Task: estimate the LDA result for monoclinic MgCd₂HgTe₄ (No. 6) ([010]–[100] shear strain: +2.25%).
Answer: mean nearest-neighbour (NN) spacing 2.770 Å, minimum distance from Mg to its nearest neighbors 2.754 Å and longest Mg–X distance (X = first-shell neighbor) 2.768 Å

Task: estimate the GGA-PBEsol result for orthorhombic SnSiO₄ (No. 65) (+0.5% (001) biaxial strain).
Answer: softest optical mode frequency at q = 0 (negative if unstable) 138.3 1/cm and orientationally averaged electronic relative permittivity εr,∞ 4.099

Task: estimate the optB88-vdW result for HfVN2 (P-6m2) (remark: without LO-TO splitting).
Answer: ω_max(Γ) 639 1/cm

Task: estimate the MACE-MPA-0 (machine-learned potential) result for monoclinic Ag₂NiSn (No. 6).
Answer: B0 68 GPa

Q: What does GGA-PBEsol give for trigonal Hf₂TiO₆ (No. 164) (external pressure of 15 GPa)?
A: The lattice constant a is 3.469 Å, the c is 8.346 Å, the crystal density is 9.562 g/cm^3, the mean nearest-neighbour (NN) spacing is 2.072 Å, the minimum distance from Ti to its nearest neighbors is 1.987 Å and the longest Ti–X distance (X = first-shell neighbor) is 2.088 Å.

Q: What does Stillinger-Weber (force field) give for trigonal CdZn₄S₅ (No. 156) (-1% (0001) biaxial strain)?
A: The volume is 20.5 Å³ per atom.

Q: What does GGA-PBEsol give for tetragonal Tl₂ClBr (No. 123)?
A: The volume is 33.5 Å³ per atom.

Q: What does revPBE give for orthorhombic PdIn₂Zn (No. 25)?
A: The volume is 20.1 Å³ per atom.

Task: estimate the GFN1-xTB (tight binding) result for rhombohedral Co₃NiSi₄ (No. 146) (-3% axial strain in the [11̄00] direction).
Answer: volume 11.6 Å³ per atom

Task: estimate the rev-vdW-DF2 result for trigonal TiPtS₂Se₂ (No. 164) (+1% (0001) biaxial strain).
Answer: E(ε) − E(0) 1.760 meV atom⁻¹ and average of the two in-plane principal stresses (tension taken as positive) 1.423 GPa

Q: What does HSE06@PBE give for rhombohedral Sr₂NCl (No. 166) (+2% (0001) biaxial strain)?
A: The calculated VBM–CBM gap is 3.01 eV.

Task: estimate the r²SCAN result for monoclinic TiTaC₂ (No. 10) (-1.5% axial strain in the [001] direction).
Answer: density of electronic states g(E) within roughly 0.4 eV on either side of the Fermi level 0.271 states/eV per atom, E(ε) − E(0) 3.820 meV atom⁻¹ and uniaxial stress σ (positive in tension) -7.618 GPa

Task: estimate the r²SCAN result for rhombohedral In₂PN (No. 160).
Answer: DOS at the Fermi level 0.105 states/eV per atom

Task: estimate the RPBE result for cubic perovskite SrSnO₃ (remark: doubtful: it includes the strain energy of another functional's geometry).
Answer: formation enthalpy -1.98 eV atom⁻¹

Q: What does rSCAN give for trigonal WMoN₂ (No. 164) (remark: doubtful: it includes the strain energy of another functional's geometry)?
A: The formation enthalpy is -0.42 eV atom⁻¹.

Q: What does optB88-vdW give for monoclinic Ti₇C₂N₅ (No. 12) (C2/m configuration, 52% heteroatomic pairs)?
A: The calculated VBM–CBM gap is 0.00 eV.

Q: What does AM05 give for trigonal Ga₂O₃ (No. 164) (remark: doubtful: it includes the strain energy of another functional's geometry)?
A: The formation enthalpy is -1.69 eV atom⁻¹.
When Ga2O3 (C2/m) is measured, the formation enthalpy is -1091 kJ/mol.

Task: estimate the GGA-PBE result for tetragonal Ga₃P₂Sb (No. 119) (-3% (110) biaxial strain).
Answer: volume 23.0 Å³ per atom

Task: estimate the HSE result for a two-dimensional (2D) nanosheet of TaTeSe (remark: doubtful: this k-mesh is coarse for a metal).
Answer: work function φ 5.21 eV

Q: What does PET-OMAD-S (machine-learned potential) give for hexagonal ZrSiC₂ (No. 186) (external pressure of 6 GPa)?
A: The volume is 12.8 Å³ per atom.

Q: What does HSE06+D3(BJ) give for 6H-SiC (No. 186) (relaxed from P63mc polymorph 2)?
A: The calculated lowest direct bandgap is 4.179 eV.
Experiment gives SiC (cubic, F-43m) a smallest direct gap of 6.0 eV (300 K).

Task: estimate the GGA-PBEsol result for LiCdP (F-43m) (on the lattice of LiZnP) (remark: without LO-TO splitting).
Answer: ω_max(Γ) 404 1/cm

Task: estimate the GGA-PBEsol result for monoclinic KCoSe₂ (No. 15) (remark: not the ground state; doubtful).
Answer: density of electronic states g(E) within roughly 0.2 eV on either side of the Fermi level 0.852 states/eV per atom and electron spin polarization in an energy window around EF -7.27 %

Task: estimate the GGA-PBE result for hexagonal Ru₃Ga (No. 194).
Answer: electron spin polarization in an energy window around EF 15.15 % and maximum atom-resolved spin moment 0.243 μ_B

Q: What does GGA-PBE give for monoclinic Si (No. 12)?
A: The volume is 21.3 Å³ per atom.
Measurements on Si (Fd-3m) find a volume of 20.02 Å³/atom (diffraction).

Task: estimate the r²SCAN result for cubic KSrZrNbO₆ (No. 216).
Answer: volume 13.6 Å³ per atom

Q: What does GGA-PBEsol give for HfTiMo2Si8 (Pm)?
A: The density of electronic states g(E) within roughly 0.4 eV on either side of the Fermi level is 0.414 states/eV per atom.

Task: estimate the rev-vdW-DF2 result for GeGa4Te7 (P-3m1) (-3% uniaxial strain along [1-100]).
Answer: avg. transverse strain εT 2.165 %

Task: estimate the PBE+D3(BJ) result for hexagonal Sc₂CuS₃Se (No. 187) (+1.5% uniaxial deformation along [112̄0], cell otherwise fixed).
Answer: calculated VBM–CBM gap 0.00 eV

Q: What does LDA give for trigonal Be₂Cd₄Se₃Te₃ (No. 156)?
A: The volume is 26.0 Å³ per atom.

Q: What does GGA-PBEsol give for cubic AuScAg₂ (No. 225) (with the lattice vectors of AuScZn₂)?
A: The density of electronic states g(E) within roughly 0.2 eV on either side of the Fermi level is 0.570 states/eV per atom and the average vF is 5.843 10⁵ m/s.

Task: estimate the MACE-MPA-0 (machine-learned potential) result for SiSbCl (P3m1) (remark: doubtful: it includes the strain energy of another functional's geometry).
Answer: formation enthalpy 0.00 eV atom⁻¹